{"compound": "Li₂CoRhO₄", "space_group": "#12", "method": "SCAN", "remark": "doubtful: it includes the strain energy of another functional's geometry", "energy of formation [eV/atom]": -1.71}
{"compound": "ScB5P6", "space_group": "Amm2", "method": "SevenNet-0 (machine-learned potential)", "remark": "doubtful: it includes the strain energy of another functional's geometry", "energy of formation [eV/atom]": 0.21}
{"compound": "Co₂TiAg", "space_group": "#25", "method": "DFT-PBEsol", "energy of formation [eV/atom]": 0.13}
{"compound": "RuCoPtSi₆", "space_group": "#44", "method": "AM05", "remark": "doubtful: it includes the strain energy of another functional's geometry", "energy of formation [eV/atom]": -0.52}
{"compound": "Pb₂ZrTiO₆", "space_group": "#123", "system": "started as Cmmm", "method": "SevenNet-l3i5 (machine-learned potential)", "energy of formation [eV/atom]": -2.32}
{"compound": "CoPt4Ni3", "space_group": "P4mm", "method": "DFT-PBEsol", "energy of formation [eV/atom]": -0.04}
{"compound": "Cd₄SSeTe₂", "space_group": "#6", "method": "DFT-PBEsol", "energy of formation [eV/atom]": -0.45}
{"compound": "AgLiO", "space_group": "#123", "method": "DFT-PBEsol", "energy of formation [eV/atom]": -0.96}
{"compound": "Ca₆SnBiN₂", "space_group": "#225", "method": "PET-OMat-S (machine-learned potential)", "energy of formation [eV/atom]": -0.94}
{"compound": "Nb5P6", "space_group": "P63/mcm", "method": "DFT-PBEsol", "energy of formation [eV/atom]": -0.75}
{"compound": "Y₃Co₂Ge₂", "space_group": "#57", "method": "DFT-PBE", "energy of formation [eV/atom]": -0.63}
{"compound": "Nb₇Fe₆ mu phase", "method": "DFT-PBEsol", "energy of formation [eV/atom]": -0.14}
{"compound": "GeSb2Se2Te2", "space_group": "I-4m2", "method": "DFT (LDA)", "energy of formation [eV/atom]": -0.06}
{"compound": "BaPbHf₂O₆", "space_group": "#8", "method": "DFT (LDA)", "remark": "doubtful: it includes the strain energy of another functional's geometry", "energy of formation [eV/atom]": -3.25}
{"compound": "TiCu", "space_group": "R-3m", "experiment": "TiCu (P4/nmm): formation enthalpy = -0.1153 eV/atom (calorimetry)", "method": "DFT-r2SCAN", "remark": "doubtful: it includes the strain energy of another functional's geometry", "energy of formation [eV/atom]": 0.16}
{"compound": "PbAl₂SiO₆", "space_group": "#164", "method": "DFT (LDA)", "remark": "doubtful: it includes the strain energy of another functional's geometry", "energy of formation [eV/atom]": -2.36}